Computed values

Experiment gives Y2O3 (Ia-3) at ambient pressure a volume of 14.91 Å³/atom (diffraction). When Gd2S3-type Y2O3 (Pnma) (at 7.5 GPa) is calculated with CHGNet 0.3.0 (machine-learned potential), the volume is 13 A^3/atom. We ran PBEsol on HfZr$_2$Mn$_3$ (P$\bar{3}$m1, #164) (in the ferromagnetic phase) (remark: doubtful: the average over energy may be far from the value at the Fermi level itself, and can even change the other way) and found that its DOS within ~0.4 eV of E$_F$ is 1.260 states/eV per atom. When CoCu7 (Fm-3m) is calculated with MS1 (remark: not the ground state), the magnetic moment is 0.2 μ_B/atom. When Fe3Ni (R-3m) is calculated with EAM (force field), the G$_{VRH}$ is 64.42 GPa, the E$_{Hill}$ is 170.6 GPa, the c$_{11}$ is 282.3 GPa, the c$_{12}$ is 115.7 GPa, the c$_{13}$ is 86.65 GPa and the c$_{33}$ is 312.2 GPa. When Cu$_2$ZnSiS$_2$Se$_2$ (Fmm2, #42) (4 GPa) is calculated with LDA, the hole effective mass (harmonic mean over directions) is 0.392 m0. We ran HSE06 on TiTaNiGe$_5$ (P4/mmm, #123) and found that its volume is 15 A^3/atom. We ran r²SCAN on LiSc$_2$OsO$_6$ (P2$_1$/c, #14) ((001) plane strained biaxially by +0.5%) and found that its d$_{max}$ from Li to its first coordination shell is 2.060 angstrom and its lattice strain Δd/d$_0$ of the (001) planes is -0.818 %. We ran PBEsol on Rh$_3$Ni$_2$ (R$\bar{3}$m, #166) and found that its enthalpy of formation is 0.1 eV per atom. We ran AM05 on AgCuZnSiTe4 (I-4) and found that its c$_{44}$ is 25.02 GPa, its Voigt-Reuss-Hill Poisson ratio ν$_{VRH}$ is 0.332, its longitudinal sound velocity v$_l$ (polycrystalline) is 3.649 km s⁻¹, its shear sound speed (polycrystalline) is 1.832 km s⁻¹ and its Debye temperature Θ$_D$ from the average sound velocity is 200.4 K. We ran PBEsol+DMFT on CrFe$_5$Si$_2$ (I4/mmm, #139) and found that its largest long-lived d-shell local moment in the paramagnetic state is 1.592 μB, its instantaneous d-shell moment (maximum over sites) is 2.257 μB and its quasi-particle mass in units of the bare band mass is 2.216. As measured, LaCoGe (P4/nmm) has a volume of 20.60 Å³/atom (diffraction). When LaCoGe (I4$_1$md, #109) is calculated with r²SCAN+rVV10, the volume is 21 A^3/atom. We ran BEEF-vdW on Au5Bi (P2/m) and found that its DOS within ~0.2 eV of E$_F$ is 0.339 states/eV per atom. We ran HSE06 on Ta$_2$Mn (I4/mmm, #139) and found that its DOS within ~0.2 eV of E$_F$ is 0.260 states/eV per atom, its avg. Fermi velocity v$_F$ is 7.755 10⁵ m/s, its G$_{VRH}$ is 137.1 GPa, its E$_{Hill}$ is 344.8 GPa, its c$_{11}$ is 452.5 GPa and its c$_{12}$ is 111.2 GPa. We ran PBEsol on Li$_2$Lu$_2$Pd$_2$SiGe (R3m, #160) (remark: doubtful) and found that its hole effective mass (harmonic mean over directions) is 0.242 m0. We ran LDA on NbRh3 (P63/mmc) (remark: doubtful: it includes the strain energy of another functional's geometry) and found that its enthalpy of formation is -0.5 eV per atom. When CdPbSeTe (P4/nmm) is calculated with MS-B86bl, the optical transition energy (median) is 2.264 eV. When KRuO$_3$ (P2$_1$/c, #14) is calculated with PBEsol (remark: doubtful: the cell isn't fully relaxed), the magnetic moment is 0.1 μ_B/atom. When CsVN$_2$ (Fd$\bar{3}$m, #227) is calculated with B3LYP, the computed minimum direct energy gap is 1.594 eV, the G$_{VRH}$ is 50.15 GPa, the E$_{Hill}$ is 131.0 GPa, the c$_{11}$ is 157.9 GPa, the c$_{12}$ is 89.85 GPa and the c$_{44}$ is 65.04 GPa. When AlGa$_3$N$_4$ (Pmm2, #25) is calculated with GFN1-xTB (tight binding), the volume is 13 A^3/atom. When stannite Cu2HgSnTe4 is calculated with HSE12s, the computed band gap E$_g$ is 0.4 eV. Experimentally, CeIr3 (R-3m) has a volume of 17.65 Å³/atom (diffraction). When CeIr$_3$ (R$\bar{3}$m, #166) is calculated with BEEF-vdW, the volume is 18 A^3/atom. When antiperovskite Ti$_3$AlN (+3.6% strain applied along the [001] axis) is calculated with MACE-MPA-0 (machine-learned potential), the volume is 14 A^3/atom. When CsGaTe$_2$ (Ama2, #40) (+1.5% [100]/[001] shear strain) is calculated with PBEsol, the hole effective mass (harmonic mean over directions) is 0.573 m0, the elastic strain energy is -0.012 meV per atom and the tangential stress is -0.006 GPa. When Li$_2$CdTe$_2$ (P2$_1$/m, #11) is calculated with HSE06, the computed band gap E$_g$ is 1.3 eV.